BiP (space group P-6m2) by GGA-PBEsol → density of electronic states g(E) within roughly 0.2 eV on either side of the Fermi level 0.477 states/eV per atom, energy relative to the R3m phase 178.8 meV/atom
Na2LiSbO4 (space group #187), (0001) biaxial strain, ε = +0.5% by GGA-PBE → E_strain 0.323 meV/atom, mean in-plane normal stress in the tension-positive convention 0.798 GPa
ScCd2 (space group #227), keeping the ScAl2 lattice by LAK → density of electronic states g(E) within roughly 0.2 eV on either side of the Fermi level 0.867 states/eV per atom
W2MoSi6 (space group C222) by GGA-PBE → volume per atom 13.7 Å³/atom
Ta2Ag (space group #140) by EAM (force field) → volume per atom 18.4 Å³/atom
delafossite LuAgO2 (space group R-3m), +0.5% uniaxial strain along [11-20] by GGA-PBEsol → total (electronic + ionic) dielectric constant 11.1
PtTe2 (space group P-3m1) by r2SCAN+rVV10 → ρ_calc 9.943 g/cc, average distance from each atom to its closest neighbor 2.704 Å, lattice parameter a 4.045 Å, lattice parameter c 5.306 Å, average of the 3 shortest interatomic distances from the Te site 2.704 Å [experiment: density 10.16 g/cm³ (moncheite), a = 4.025, c = 5.224 Å (trigonal 1T (CdI2 type), single crystal, X-ray diffraction)]
SnSSe (space group #164) by r2SCAN+D3(BJ) → lowest Γ-point phonon frequency excluding acoustic modes (imaginary reported as negative) 24.50 1/cm, one-third of the trace of the high-frequency dielectric tensor 7.914